First-principles data

Ba2NdSbO6 (R-3), -3.6% uniaxial strain along [0001] by r2SCAN+D3(BJ) (remark: 4f moments left out) → largest atomic spin magnetic moment 0.000 μB
Al3 Ga2 In1 N6 (Cm), uniaxial ε_[001] = +1%, ε_⊥ = 0 by HSE06@PBE → calculated smallest direct gap 3.140 eV
P (Cmce), at a pressure of 2 GPa by PBE+D3(BJ) (remark: doubtful) → cell length c 3.942 angstrom; vs observed: P (orthorhombic black phosphorus (A17), Cmce): a = 3.313, b = 10.473, c = 4.374 Å (neutron powder diffraction, on the paper's own axes)
As1 Ga1 P2 Sb2 (Imm2) by TPSS → calculated bandgap energy 0.0 eV
Cd1 S1 Se1 Sn1, two-dimensional crystal by LDA (remark: doubtful) → E_vac − E_CBM 4.0 eV
Ga2 N3 Sc1 (Imm2) by r²SCAN → cell volume per atom 12 Å3/atom
Cd2 Co3 Cu3 N2 (P4̄m2), +2.4% (001) biaxial strain by PET-OMat-S (machine-learned potential) → E_strain 9.409 meV/atom, average in-plane stress (tensile positive) 5.099 GPa
Li1 Nb1 O2 (P6₃/mmc) by mBJ → average electron effective mass 1.87 mₑ
La2 Sc2 Si1 Sn1 (I4mm), +0.5% (001) biaxial strain by GGA-PBEsol → electronic density of states near the Fermi level (within about 0.2 eV) 1.375 states/eV per atom, E_strain 0.422 meV/atom, average in-plane stress (tensile positive) 0.527 GPa
BiTeCl, sheet by rSCAN (remark: doubtful: it includes the strain energy of another functional's geometry) → E_form -0.5 eV/atom
rutile-type RuO₂, at a pressure of 4.5 GPa by GGA-PBE → electronic density of states near the Fermi level (within about 0.2 eV) 0.578 states/eV per atom, orientationally averaged unscreened plasma frequency 3.536 eV, bare in-plane plasma frequency ω_p,ab 3.537 eV, unscreened plasma frequency along c 3.534 eV, ⟨ρλ⟩ (orientational average) 12.08 10⁻¹⁶ Ω m², in-plane ρλ product 12.34 10⁻¹⁶ Ω m²; vs observed: RuO2 (P42/mnm): plasma energy = 3.16 eV (in the basal plane, for light polarised along a, at 10 K and at room temperature, from optical reflectivity, on a single crystal); RuO2 (P42/mnm) at ambient pressure: plasma energy = 5.22 eV (Drude term of Drude-Lorentz fit, bulk)
Au2 Ga2 Se3 Te1 (P3m1) by PBE+D3(BJ) (remark: doubtful) → cell volume per atom 27 Å3/atom
Na2 Nb1 O6 Ta1 (R3̄), ε_[0001] = -3%, uniaxial by PET-MAD-S 1.6 (machine-learned potential) → cell volume per atom 12 Å3/atom
Li2 Pb1 Sn1 (Fm3̄m), [110], [001] shear strain component = +3% by GGA-PBE → mean distance to the closest neighbouring atom 2.994 angstrom, distance from lithium to the closest atom in its first coordination shell 2.991 angstrom, maximum distance from Li to its first-shell neighbors 3.090 angstrom
Co1 Fe2 Ni2 Pt3 (Pmmm) by GGA-PBEsol → lattice parameter a 3.711 angstrom, length of lattice vector b 3.774 angstrom, cell length c 7.182 angstrom, ρ_calc 14.42 g/cm³, mean distance to the closest neighbouring atom 2.563 angstrom
Fe5 W3 (Im3̄m), fixed Mo₅W₃ cell by WC → net magnetization 1.3 μB/atom
Ge1 Mg1 N2 (P3m1) by GGA-PBE → lowest optical-branch frequency at the BZ center (negative for an imaginary mode) 161.4 cm⁻¹
Cl1 Cs1 I2 Sr1 (P4/mmm) by MACE-MPA-0 (machine-learned potential) → elastic modulus C44 3.35 GPa
Cd3 Hg2 S3 Se2 (R3m), -0.5% (0001) biaxial strain by PET-MAD-S 1.6+D3(BJ) (machine-learned potential) → cell volume per atom 26 Å3/atom
Co1 Ge1 Pt1 Si1 (Pmn2₁) by GGA-PBEsol → cell volume per atom 14 Å3/atom
S5 Te1 W3, two-dimensional crystal, in-plane ε_xx = ε_yy = -0.75% by GGA-PBEsol → mean distance to the closest neighbouring atom 2.426 angstrom, vertical distance between the top and bottom atoms 3.577 angstrom, distance from tungsten to the closest atom in its first coordination shell 2.385 angstrom, maximum distance from W to its first-shell neighbors 2.702 angstrom
B2 LiAu by RPBE → cell volume per atom 16 Å3/atom
NbCl5 (Immm) by PBE+D3(BJ) → ΔE (vs. I4/m phase) 339.9 meV/atom
Sn2ZrTiO6 (P4/mmm), at 12 GPa by GGA-PBEsol → relative volume change -5.804 %
N2 Ta1 Ti1 (P4/mmm), (001) in-plane biaxial strain of +2.4%, no out-of-plane cell relaxation by revPBE → lowest optical-branch frequency at the BZ center (negative for an imaginary mode) 131.1 cm⁻¹
Ge2 Si1 Sn1 (P6₃mc), -1.6% (0001) biaxial strain by GGA-PBEsol → electronic density of states near the Fermi level (within about 0.2 eV) 0.059 states/eV per atom, E_strain 6.354 meV/atom, average in-plane stress (tensile positive) -2.490 GPa
Heusler Ni₂ZnGe, at a pressure of 6 GPa by PET-OMat-S (machine-learned potential) → lowest optical-branch frequency at the BZ center (negative for an imaginary mode) 159.4 cm⁻¹
Cd3BN3 (P4/mmm), -1% uniaxial strain along [100] by SevenNet-l3i5 (machine-learned potential) → E_strain 0.488 meV/atom, uniaxial normal stress (compression negative) -1.102 GPa
Mn5Ge3 (P63/mcm) by PET-OMat-S (machine-learned potential) → E_form -0.1 eV/atom
Ru1 S1 Sb1 (P2₁/c), ε_[010] = -0.75%, uniaxial by GGA-PBEsol → lattice parameter a 6.190 angstrom, length of lattice vector b 6.062 angstrom, cell length c 6.198 angstrom, ρ_calc 7.848 g/cm³, mean distance to the closest neighbouring atom 2.400 angstrom, distance from ruthenium to the closest atom in its first coordination shell 2.307 angstrom; vs observed: unstrained Ru1 S1 Sb1 (arsenopyrite type, P21/c): density = 7.76 g/cm³ (298 K, X-ray density)
In3GaSe4 (P3m1), -3% biaxial strain in the (0001) plane by PBE+D3(BJ) → E_strain 14.15 meV/atom, average in-plane stress (tensile positive) -2.782 GPa
Ge3SSe2 (Immm) by r²SCAN → cell volume per atom 21 Å3/atom